Crystal  Symmetry  System  experimental value  Method  Remark  ω_max(Γ) [1/cm]
delta-Pd₂Al₃  -  under biaxial strain of +2% in the (112̄0) plane, other dimensions fixed  -  HSE  without LO-TO splitting  302
Hg5SSeTe3  R3m  +2% uniaxial strain along [0001], other dimensions held  -  SOGGA  without LO-TO splitting  238
Be₄SeTe₃  P4̄m2  -  -  PET-OMAD-S (machine-learned potential)  without LO-TO splitting  558
MgBeZn2O4  I-42m  -  -  SevenNet-l3i5 (machine-learned potential)  without LO-TO splitting  637
RhNi₂Sn  P4/mmm  -  -  GGA-PBEsol  without LO-TO splitting  255
Zn₂LaAs₂  P3̄m1  -  -  HSE  without LO-TO splitting  198
full-Heusler NbFe₂Al  -  -1% biaxial strain parallel to (110)  -  GGA-PBEsol  without LO-TO splitting  359
Ag2SeI4  I4/m  on the lattice of Ag2TeI4  -  r²SCAN  without LO-TO splitting  135
In2PdNi  P4/mmm  +2.25% shear strain between [001] and [100]  -  GGA-PBEsol  without LO-TO splitting  197
Ru₂IrSi₃  P4/mmm  -  -  GGA-PBEsol  without LO-TO splitting  430
D022-Mn₃Ga  I4/mmm  [001] axis strained uniaxially by +1%  -  PET-OMat-S (machine-learned potential)  without LO-TO splitting  260
chalcopyrite CuAlSe₂  -  -2% biaxial strain parallel to (100)  -  GGA-PBEsol  without LO-TO splitting  363
Pd5AuAg2  P2/m  -  -  r²SCAN  without LO-TO splitting  205
GaAl₅P₅As  Cm  pressurized to 3 GPa  -  GGA-PBEsol  without LO-TO splitting  457
LuTaS4  C2/c  +1.5% uniaxial strain along [001]  -  r²SCAN  without LO-TO splitting  436
LaSc3S4  Pm-3m  +1.5% biaxial strain in the (001) plane, other dimensions held  -  GGA-PBEsol  without LO-TO splitting  385
Ba2AuO2F  R-3m  -  -  GGA-PBEsol  without LO-TO splitting  595
CdHgZn₂Se₄  P4̄2m  in the CdHgZn₂S₄ lattice  -  r²SCAN  without LO-TO splitting  263
Sc₂Ni₂Sn  Immm  -  -  GGA-PBEsol  without LO-TO splitting  260
Ag₂TiCl₆  R3̄  -  -  r²SCAN  without LO-TO splitting  320
Zn3Se2Te  Imm2  -  -  r²SCAN  without LO-TO splitting  216
zinc-blende BP  F-43m  -2.4% uniaxial strain along [001], other dimensions held  unstrained BP (zinc blende, F-43m): highest zone-centre phonon = 794 cm⁻¹ (300 K, Raman scattering)  optB88-vdW  without LO-TO splitting  825
Ti₂RuZn  P4/mmm  -  -  rev-vdW-DF2  without LO-TO splitting  303
TiAuIn₂  P4/mmm  [001] axis strained uniaxially by -2.4%  -  HSE12s+SOC  without LO-TO splitting  242
HfTiFe₄  F4̄3m  -  -  SevenNet-0 (machine-learned potential)  without LO-TO splitting  327
WNbC  P3̄m1  -  -  PET-MAD-S 1.6 (machine-learned potential)  without LO-TO splitting  621
BeCdZn₂Se₄  Pmm2  -  -  PET-OMat-S (machine-learned potential)  without LO-TO splitting  480
NO2  Im-3  at 3 GPa  NO2 (Im-3) at ambient pressure: highest zone-centre phonon = 1724 cm⁻¹ (Raman)  PET-MAD-S 1.6+D3(BJ) (machine-learned potential)  without LO-TO splitting  1801
MoIr  P4/mmm  -  -  DFT-LDA  without LO-TO splitting  174
L12 Pt₃Pd  -  -  -  EAM (force field)  without LO-TO splitting  182
ScAg₂InO₄  P3̄m1  -  -  r²SCAN  without LO-TO splitting  663
Ti2CSi  P63/mmc  -  -  GGA-PBEsol  without LO-TO splitting  649